Computed values

Q: What does r²SCAN give for In2Al4N3As3 in P3m1 (on the lattice of In2Al4N3P3) (remark: without LO-TO splitting)?
A: The top optical phonon is 740 cm⁻¹.

Q: What does DFT-LDA give for LaInSe₂ in Amm2 (remark: without LO-TO splitting)?
A: The top optical phonon is 199 cm⁻¹.

Task: estimate the r²SCAN result for α-B in R-3m (+2.4% biaxial strain in the (0001) plane) (remark: without LO-TO splitting).
Answer: top optical phonon 1160 cm⁻¹

Q: What does GGA-PBEsol give for ZnMg3S3Se in R3m (+1% biaxial strain in the (11-20) plane) (remark: without LO-TO splitting)?
A: The top optical phonon is 384 cm⁻¹.

Q: What does HSE give for Ti₄Nb₃ in R-3m (remark: without LO-TO splitting)?
A: The top optical phonon is 296 cm⁻¹.

Q: What does GGA-PBEsol give for Al₃PAsSb in Cm (at 0.5 GPa) (remark: without LO-TO splitting)?
A: The top optical phonon is 417 cm⁻¹.

Q: What does r2SCAN+rVV10 give for Ti₂Sn₂PtS₁₀ in P-3m1 (on the lattice of Zr2Sn2PtS10) (remark: without LO-TO splitting)?
A: The top optical phonon is 365 cm⁻¹.

Q: What does PET-MAD-S 1.6 (machine-learned potential) give for MgTi₂Ta in Cmmm (remark: doubtful: it relaxed to a cell whose proportions differ from the given one's by over 8%; without LO-TO splitting)?
A: The top optical phonon is 239 cm⁻¹.

Q: What does rVV10 give for ordered Zn₀.₅Cd₀.₅AlBr₄ in P1 (remark: without LO-TO splitting)?
A: The top optical phonon is 419 cm⁻¹.

Task: estimate the r²SCAN result for Ir3Ga2Al in P4/mmm (remark: without LO-TO splitting).
Answer: top optical phonon 378 cm⁻¹

Task: estimate the GGA-PBEsol result for V₆C₃N₂ in C2/m (remark: without LO-TO splitting).
Answer: top optical phonon 833 cm⁻¹

Task: estimate the HSE result for ordered In₀.₅Al₀.₅P in R3m (remark: without LO-TO splitting).
Answer: top optical phonon 450 cm⁻¹

Task: estimate the r²SCAN result for Rb2SnCd2Te4 in C2/m (remark: without LO-TO splitting).
Answer: top optical phonon 162 cm⁻¹

Task: estimate the PET-OMat-S (machine-learned potential) result for Al5P2As2Sb in I-4m2 (remark: without LO-TO splitting).
Answer: top optical phonon 419 cm⁻¹

Task: estimate the DFT-LDA result for pyrite-type GeN2 in Pa-3 (remark: without LO-TO splitting).
Answer: top optical phonon 1033 cm⁻¹

Q: What does GGA-PBEsol give for ZnCuGaAl in Cmme (remark: without LO-TO splitting)?
A: The top optical phonon is 296 cm⁻¹.

Q: What does GGA-PBEsol give for A-type Y2O3 in P-3m1 (+1.8% shear strain between [0001] and [11-20]) (remark: without LO-TO splitting)?
A: The top optical phonon is 507 cm⁻¹.
Experimentally, unstrained Y2O3 (Ia-3) has a highest zone-centre phonon of 592 cm⁻¹ (powder, Raman).

Task: estimate the r²SCAN result for LuHfGe₄ in Pm (remark: without LO-TO splitting).
Answer: top optical phonon 247 cm⁻¹

Q: What does GGA-PBEsol give for Si₂S₃O in C2 (+3% biaxial strain in the (010) plane, other dimensions held) (remark: without LO-TO splitting)?
A: The top optical phonon is 917 cm⁻¹.

Task: estimate the r²SCAN result for VCrPt₄ in Pmmm (+3% uniaxial strain along [010]) (remark: doubtful; without LO-TO splitting).
Answer: top optical phonon 228 cm⁻¹

Task: estimate the r²SCAN result for InAl3Ga3P4Sb3 in Cm (-1.5% biaxial strain in the (001) plane) (remark: without LO-TO splitting).
Answer: top optical phonon 438 cm⁻¹

Task: estimate the GGA-PBEsol result for Cu3Sn4 in C2/m (remark: without LO-TO splitting).
Answer: top optical phonon 209 cm⁻¹

Q: What does r2SCAN+D3(BJ) give for ordered KLiSe₀.₅Te₀.₅ in P4mm (remark: without LO-TO splitting)?
A: The top optical phonon is 359 cm⁻¹.

Task: estimate the PET-OMat-S (machine-learned potential) result for CuAlSiSe₄ in I-4 (remark: without LO-TO splitting).
Answer: top optical phonon 401 cm⁻¹

Task: estimate the r²SCAN result for VP4 in C2/c (remark: without LO-TO splitting).
Answer: top optical phonon 499 cm⁻¹

Task: estimate the r²SCAN result for NaIn₂BiI₆ in R3 (remark: without LO-TO splitting).
Answer: top optical phonon 128 cm⁻¹

Task: estimate the GGA-PBEsol result for CuSc2AsS2 in I-4m2 (remark: without LO-TO splitting).
Answer: top optical phonon 354 cm⁻¹

Q: What does BEEF-vdW give for RuO₄ in C2/c (at 6 GPa) (remark: without LO-TO splitting)?
A: The top optical phonon is 957 cm⁻¹.

Q: What does HSE give for Ag₂Sn₃ in P-3m1 (on the lattice of Ag2In3) (remark: without LO-TO splitting)?
A: The top optical phonon is 145 cm⁻¹.

Task: estimate the PET-OMAD-S (machine-learned potential) result for LaIrGe₃ in I4mm (remark: without LO-TO splitting).
Answer: top optical phonon 251 cm⁻¹

Q: What does vdW-DF3-opt2 give for InSn in Pm-3m (remark: without LO-TO splitting)?
A: The top optical phonon is 85 cm⁻¹.

Q: What does r²SCAN give for Mn₂CoSn in F-43m (remark: without LO-TO splitting)?
A: The top optical phonon is 245 cm⁻¹.